Calculated properties

[N12] Ti2AlC in R3m (remark: doubtful: it includes the strain energy of another functional's geometry): formation energy from the elements = -0.70 eV per atom
[HSE06+D3(BJ)] C₂₇H₂₂N₂O in P-1, triclinic, at 1 GPa: calculated direct band gap = 2.671 eV, hole effective mass mh* harmonically averaged over directions = 2.140 m_0
[HSE06] PbCd₄S₅ in I4/mmm, tetragonal (remark: doubtful: it includes the strain energy of another functional's geometry): formation energy from the elements = -0.56 eV per atom
[WC] ordered Cs₀.₅K₀.₅Te₀.₅Se₀.₅ in P3m1, trigonal, uniaxial strain ∥ [11-20]: -1.2%: electron effective mass m* = 0.37 m_0
[r²SCAN] LaMnAl₆ in P4/mmm, tetragonal, non-spin-polarized: volume per atom = 19.0 A^3/atom
[LDA (VWN)] silver antimony selenide (AgSbSe₂) in R-3m, rhombohedral: mean density of states in a window of roughly ±0.2 eV centred on EF = 0.158 states/eV per atom, average Fermi velocity = 4.922 10⁵ m/s
[WC] NbMoSnC in P-3m1: mean density of states in a window of roughly ±0.2 eV centred on EF = 0.572 states/eV per atom
[PET-OMat-S (machine-learned potential)] MnAu₉Pt₂ in P4/mmm, tetragonal: volume per atom = 17.3 A^3/atom
[SevenNet-l3i5 (machine-learned potential)] CuCo₇ in P-6m2, hexagonal (remark: without LO-TO splitting): highest phonon wavenumber at q = 0 (without LO–TO splitting) = 247 1/cm
[PBEsol] Sr₂FeZnO₆ in Fm-3m, cubic, at 9 GPa: volume per atom = 10.9 A^3/atom
[GFN1-xTB (tight binding)] NbS2 in P63/mmc (remark: doubtful: it relaxed to a cell whose proportions differ from the given one's by over 8%): volume per atom = 15.5 A^3/atom
[PBEsol] orthorhombic barium disilicide, biaxially strained by +3.6% in the (100) plane: volume per atom = 29.3 A^3/atom [lab value: unstrained BaSi2 (Pnma): volume 29.03 Å³/atom (diffraction)]